Simulation summary

Experimentally, GaAs (F-43m) has a band gap of 1.42 eV (sphalerite, 298 K). According to r²SCAN, GaAs has a calculated direct gap Eg^dir of 0.96 eV. According to HSE, CdBe3Se4 in R3m has a calculated direct gap Eg^dir of 2.52 eV, a calculated Eg (with SOC) of 2.32 eV, a calculated density of 4.80 g/cc and an E_hull (compound itself excluded from the hull) of 100 meV atom⁻¹. In experiments on NaCuHfSe3 (P21/m), the band gap is 1.3 eV (powder, diffuse reflectance). According to HSE, NaCuHfSe3 in #62 has a calculated direct gap Eg^dir of 1.13 eV. At the HSE level, Bi2FeS4 in #62 shows a calculated direct gap Eg^dir of 2.00 eV and a calculated Eg (with SOC) of 1.70 eV. According to HSE, PbZrO4 in #113 has a calculated direct gap Eg^dir of 2.52 eV. According to HSE, Mg3HgSe4 in #121 has a calculated direct gap Eg^dir of 2.51 eV. At the HSE level, HfZr2N4 in Cmcm shows a calculated direct gap Eg^dir of 0.99 eV, a calculated Eg (with SOC) of 0.75 eV, a calculated density of 8.21 g/cc and an E_hull (compound itself excluded from the hull) of 55 meV atom⁻¹. According to r²SCAN+U, Ca2MoO4 in #61 has a calculated direct gap Eg^dir of 1.60 eV. According to HSE, Cu4HfSe4 in #215 has a calculated direct gap Eg^dir of 2.45 eV. At the HSE level, Hf2N2Se in P-3m1 shows a calculated direct gap Eg^dir of 2.83 eV. According to HSE06+D3, CdInAsS in #160 has a calculated direct gap Eg^dir of 1.00 eV, a calculated Eg (with SOC) of 0.88 eV, a calculated density of 5.34 g/cc and an E_hull (compound itself excluded from the hull) of 22 meV atom⁻¹. At the HSE level, Ca3UO6 in #148 shows a calculated direct gap Eg^dir of 4.24 eV, a calculated density of 4.96 g/cc and an E_hull (compound itself excluded from the hull) of -48 meV atom⁻¹.